Calculated properties

compound, space group, case, functional, remark, result, experimental value
Mg2HgZnTe4, P3m1, -, PBEsol, -, conduction-band effective mass 0.08 m0, -
LiAl2, Fm-3m, -, HSE12+SOC, without LO-TO splitting, highest optical phonon frequency at Γ 482 cm^-1, -
Sc3ZnIn3Si2, P-62m, -, AM05, -, density of states N(E) averaged over approximately E_F ± 0.2 eV 0.577 states/eV per atom, -
half-Heusler DyPdBi, -, -, LDA, not the ground state, density of states N(E) averaged over approximately E_F ± 0.2 eV 2.727 states/eV per atom; average Fermi velocity 0.305 10⁵ m/s; spin polarization near the Fermi level -95.60 %; largest on-site spin moment 5.040 Bohr magnetons, -
ZrVCu2Ge4, P4mm, on the lattice of NbVCu2Ge4, PBEsol, -, computed energy gap 0.00 eV, -
ZnGaAlS2O2, C2, -1% biaxial strain in the (001) plane, HSE06, -, longest Al–neighbour distance in the first coordination sphere 1.771 angstrom; ε_zz (z normal to the (001) plane) 0.643 %, -
MgGaAlSeSTe2, P1, -, r2SCAN, -, average volume per atom 28.3 A^3/atom, -
CdAsP, I212121, -, B1WC, -, computed energy gap 1.26 eV, -
ordered AlP0.5Sb0.5, Cm, -, GW (G0W0 from HSE06), -, computed energy gap 1.71 eV, -
Zn3GaAl, P63mc, -, PBEsol, "doubtful: the k-mesh, or the interpolation on it, may be too coarse", density of states N(E) averaged over approximately E_F ± 0.2 eV 0.221 states/eV per atom, -
Tl2MgSiS4, I-42m, on the lattice of K2MgSiS4, HSE06, -, computed energy gap 1.45 eV, -
SrLa2SnO6, R-3, -, DD-RSH-CAM, -, computed minimum direct band gap 7.104 eV, -
ordered Mg0.5Zn0.5O, P4/mmm, +1.5% uniaxial strain along [110], PBEsol, -, "lowest optical phonon frequency at Γ (imaginary shown as negative) 169.2 cm^-1; lattice thermal conductivity at 300 K, averaged over x, y and z 14.92 W/mK; phonon thermal conductivity κ_ph in the plane normal to c at 300 K 15.51 W/mK; phonon thermal conductivity along the c-axis at 300 K 13.74 W/mK; orientation-averaged phonon thermal conductivity at 300 K for isotopically pure material 15.27 W/mK", -
ordered Mg0.75Cd0.25Te, P-4m2, -, PBEsol+SOC, without LO-TO splitting, highest optical phonon frequency at Γ 277 cm^-1, -
TaS, P-6m2, -, rSCAN, doubtful: it includes the strain energy of another functional's geometry, formation enthalpy -0.85 eV atom⁻¹, -
CuInSe2, P3m1, -, PBEsol, doubtful: two programs disagree under PBEsol, phonon thermal conductivity along the c-axis at 300 K 3.311 W/mK, "CuInSe2 (chalcopyrite, I-42d): thermal conductivity 3.7 W/(m K) (300 K)"
Sn2PtTe6, P-3m1, -, rev-vdW-DF2, -, Voigt–Reuss–Hill shear modulus 13.25 GPa; polycrystalline Young's modulus (Hill) 36.09 GPa; single-crystal elastic constant C11 83.28 GPa; single-crystal elastic constant C12 33.40 GPa; single-crystal elastic constant C13 32.54 GPa; single-crystal elastic constant C33 46.53 GPa, -
fcc Pt, -, +1% uniaxial strain along [001], GFN1-xTB (tight binding), -, average volume per atom 17.3 A^3/atom, unstrained Pt (Fm-3m): volume 15.08 Å³/atom (diffraction)
Zr2SnPtS8, P3m1, on the lattice of Ti2SnPtS8, r2SCAN+rVV10, -, lowest optical phonon frequency at Γ (imaginary shown as negative) 23.27 cm^-1, -
CaMg5P4, P-3m1, +0.8% biaxial strain in the (0001) plane, r2SCAN, -, ΔE vs. the undeformed cell 1.261 meV per atom; direction-averaged in-plane stress σ_ip (positive for tension) 1.216 GPa, -
Li4SrSb2, R-3m, +3% shear strain between [1-100] and [0001], PBEsol, -, ΔE vs. the undeformed cell 1.260 meV per atom; shear stress 0.593 GPa, -
PdPtAgGa, I4/mmm, -2% biaxial strain in the (001) plane, MACE-MPA-0 (machine-learned potential), -, lowest optical phonon frequency at Γ (imaginary shown as negative) 66.50 cm^-1, -
RuCoGa2, P4/mmm, -, WC, -, density of states N(E) averaged over approximately E_F ± 0.2 eV 0.548 states/eV per atom; average Fermi velocity 4.069 10⁵ m/s, -
PdCu2, C2/m, at 4 GPa, PBEsol, without LO-TO splitting, highest optical phonon frequency at Γ 263 cm^-1, -